Simulation summary

In experiments on HoNi2Al3 (P6/mmm), a = 9.02, c = 4.052 Å (HoNi2.6Ga2.4 type). When HoNi2Al3 [P6/mmm, #191] is calculated with DFT-PBE, the lattice parameter along the a axis is 8.990 Å and the c lattice constant is 4.061 Å.
We ran PET-OMat-S (machine-learned potential) on AlGa2N3 [P3m1, #156] and found that its lowest zone-centre optic mode frequency (negative when imaginary) is 124.4 cm-1.
In the lab, unstrained YCo5 (P6/mmm) shows an ordered moment of 1.48 μB (for Co, 290 K, neutron powder diffraction). We ran DFT-PBE on YCo5 [P6/mmm] (-0.5% biaxial strain in the (10-10) plane) and found that its N(E) within ~0.2 eV of EF is 1.589 states/eV per atom, its spin polarization P close to the Fermi level is -79.19 %, its largest atomic spin magnetic moment is 1.524 μ_B, its strain energy Es is 0.516 meV per atom and its mean in-plane stress σ∥ (positive = tensile) is -1.121 GPa.
We ran DFT-PBEsol on MoAg [Cmmm, #65] (+1% [001] uniaxial strain) and found that its volume per atom is 16 Å^3/atom.
We ran DFT-PBEsol on Sc2ZnPb [P4/mmm, #123] (+3% [100] uniaxial strain) and found that its N(E) within ~0.2 eV of EF is 0.674 states/eV per atom, its Fermi velocity averaged over the Fermi surface is 3.048 10⁵ m/s, its strain energy Es is 0.782 meV per atom and its uniaxial stress (+ tensile, − compressive) is 0.084 GPa.
When ordered Sn0.5Ge0.25Si0.25 [P3m1, #156] is calculated with WC, the volume per atom is 28 Å^3/atom.
We ran DFT-PBEsol on WSi2O6 [C222, #21] and found that its calculated lowest direct bandgap is 0.713 eV.
When Ba3Pb3Ta4S16 [C2/m, #12] is calculated with PET-OMat-S (machine-learned potential), the lowest zone-centre optic mode frequency (negative when imaginary) is -42.64 cm-1.